DFT results

CSn2 (space group Imma)
functional: PBEsol
remark: doubtful
mean density of states in a window of roughly ±0.2 eV centred on EF: 0.402 states/eV per atom

SrCaRu2O6 (space group Amm2), +0.8% uniaxial strain along [001]
functional: PBEsol
E(ε) − E(0): 0.254 meV/atom
σ (uniaxial, tension positive): 1.280 GPa

NaAgCl2 (space group R3m)
functional: PBEsol
G_VRH: 2.79 GPa
polycrystalline Young's modulus (Hill): 8.08 GPa
elastic constant C11: 34.76 GPa
elastic constant C12: 26.98 GPa
elastic constant C13: 20.89 GPa

rhombohedral lanthanum aluminum oxide, +3% biaxial strain parallel to (11-20), zero out-of-plane strain
functional: LDA
electron band mass: 0.61 m_0

Tl2SbBi (space group P4/mmm), uniaxial strain ∥ [001]: +1%
functional: PBEsol
mean density of states in a window of roughly ±0.2 eV centred on EF: 0.509 states/eV per atom
average vF: 6.457 10⁵ m/s
E(ε) − E(0): 0.470 meV/atom
σ (uniaxial, tension positive): 0.324 GPa

MnCoPtNi (space group Pmmm)
functional: PBE
remark: doubtful
heat of formation: -0.16 eV/atom

InGaPSb (space group R3m)
functional: r2SCAN
elastic constant C33: 125.5 GPa
elastic constant C44: 29.11 GPa
Poisson's ratio νH in the Hill approximation: 0.260
HV (empirical estimate): 5.192 GPa
longitudinal sound velocity vl (polycrystalline): 4.543 km s⁻¹
aggregate shear-wave velocity VS: 2.586 km s⁻¹

Sb2S3 (space group R-3m)
functional: PET-MAD-S 1.6+D3(BJ) (machine-learned potential)
heat of formation: -0.32 eV/atom
measured: Sb2S3 (amorphous): formation enthalpy -35.2 kcal/mol (298 K, orange form)

Sn2GeCdO4, 2D sheet
functional: HSE06@PBE
calculated lowest direct bandgap: 2.210 eV

potassium aluminate (space group Fd-3m), same cell size and shape as RbAlO2
functional: HSE06@PBE
calculated bandgap: 4.44 eV

BiSbSeTe2 (space group C2/m)
functional: LDA
remark: doubtful: it includes the strain energy of another functional's geometry
heat of formation: -0.21 eV/atom

La2YAl3O9 (space group P4/mmm), (001) plane strained biaxially by -0.75%
functional: LAK
calculated bandgap: 3.76 eV

AsI3 (space group R-3), +0.8% uniaxial strain along [1-100]
functional: HSE06@PBE
calculated lowest direct bandgap: 2.895 eV

La5Sb3 (space group P63/mcm)
functional: PBEsol
V/N: 31.6 A^3/atom

InGa2Al3N6 (space group Cm), +2.4% biaxial strain in the (010) plane
functional: PET-OMat-S (machine-learned potential)
E(ε) − E(0): 14.66 meV/atom
mean in-plane stress (negative in compression): 8.153 GPa

In2Ga2AlN5 (space group C222)
functional: PBE+D3
remark: doubtful: it includes the strain energy of another functional's geometry
heat of formation: -0.57 eV/atom

Ba2ZrSnO6 (space group P4/mmm), (001) plane strained biaxially by -0.5%
functional: PBE
calculated lowest direct bandgap: 2.691 eV
measured: unstrained BaZr0.5Sn0.5O3 (alloy, Pm-3m): band gap 4.2 eV (UV-vis diffuse reflectance at room temperature)

GaN (space group P-6m2)
functional: rev-vdW-DF2
elastic constant C33: 29.31 GPa
elastic constant C44: 14.88 GPa

ZrAgZnC2 (space group I-4m2), (001) plane strained biaxially by -1.6%
functional: PET-OMAD-S (machine-learned potential)
V/N: 18.0 A^3/atom

Zr2VCN2 (space group P-3m1)
functional: PET-OMat-S (machine-learned potential)
frequency of the lowest Γ-point optical mode (negative values denote imaginary frequencies): 146.7 cm^-1

AuTe2I (space group Pmma), (001) plane strained biaxially by -1%
functional: PBEsol
E(ε) − E(0): 1.208 meV/atom
mean in-plane stress (negative in compression): -0.630 GPa

ScCu2GaO4 (space group P-3m1)
functional: MACE-MPA-0 (machine-learned potential)
frequency of the lowest Γ-point optical mode (negative values denote imaginary frequencies): 51.14 cm^-1

indium(III) antimonide
functional: B3LYP
remark: doubtful: the run may have ended in a false, metastable or unconverged electronic or spin state
calculated bandgap: 0.00 eV
measured: band gap 0.17 eV (sphalerite, 300 K, direct)

Ta3Ti2WN6 (space group P3), (0001) plane strained biaxially by -1.2%
functional: rSCAN
mean density of states in a window of roughly ±0.4 eV centred on EF: 0.140 states/eV per atom

Sc2Mn2Os3B4 (space group Pbam)
functional: PBE
heat of formation: -0.46 eV/atom

HfSiC2 (space group P63mc)
functional: PBE
direction-averaged hole mass mh (harmonic mean): 1.415 m_0

ScTi3C4 (space group Cmmm), (010) plane strained biaxially by +1.5%
functional: PBEsol
maximum first-shell bond length around scandium: 2.270 Å
out-of-plane strain ε⊥ for the (010) orientation: -0.666 %

CrF3 (space group R-3c), +3.6% biaxial strain in the (0001) plane
functional: PBEsol
maximum local spin moment: 2.375 μB
E(ε) − E(0): 4.532 meV/atom
mean in-plane stress (negative in compression): 1.724 GPa
measured: unstrained CrF3 (rhombohedral VF3 type, R-3c): ordered moment 3 μB (for Cr, neutron diffraction)

cubic NaTaO3 (space group Pm-3m)
functional: LDA
calculated bandgap: 2.21 eV
measured: NaTaO3 (Pnma): band gap 3.91 eV

strontium stannate (space group Imma), at 7.5 gigapascals
functional: MACE-MPA-0 (machine-learned potential)
enthalpy difference with respect to the Pm-3m structure: -46.81 meV/atom

SnSiGe2O8 (space group P-1), (001) plane strained biaxially by +0.5%
functional: PBE
electron band mass: 0.23 m_0

CaF2-type nickel disilicide
functional: WC
D(EF): 0.294 states/eV per atom
average vF: 6.682 10⁵ m/s